Crystal & Symmetry & System & Functional & Remark & Result & experiment \\
\hline
cubic perovskite LaAlO$_3$ & - & - & mBJ & doubtful & reciprocal of the direction-averaged inverse hole effective mass 1.740 m₀ & - \\
SnS2 & - & sheet, two layers, parallel, S over Sn & rVV10 & - & electron affinity χ 5.58 eV & - \\
CoPt2Ni & Pmmm & - & AM05 & - & density of states within about 0.4 eV of the Fermi energy 1.291 states/eV per atom; DOS spin polarization near E$_F$ -41.15 %; max. atomic spin moment m$_s$ 1.856 Bohr magnetons & - \\
Al$_4$Ni$_3$Mn & P4/mmm, #123 & - & GGA-PBEsol & - & density of states within about 0.4 eV of the Fermi energy 0.472 states/eV per atom; DOS spin polarization near E$_F$ -13.93 %; max. atomic spin moment m$_s$ 2.035 Bohr magnetons & - \\
B1 CdS & - & - & PET-MAD-S 1.6 (machine-learned potential) & - & volume 20.2 A^3/atom & CdS (F-43m): volume = 24.81 Å³/atom (diffraction) \\
ordered Mg$_{0.25}$Cd$_{0.25}$Zn$_{0.5}$O & P3m1, #156 & 1:1 superlattice & GGA-PBEsol & - & reciprocal of the direction-averaged inverse hole effective mass 0.480 m₀ & - \\
MnBi2Te4 & - & sheet, two layers, turned 180°, Te over Te & HSE03 & - & max. atomic spin moment m$_s$ 4.433 Bohr magnetons & - \\
SnZrS$_3$Te & P2$_1$, #4 & 4:4 superlattice & r²SCAN & - & formation energy from the elements -0.80 eV atom⁻¹ & - \\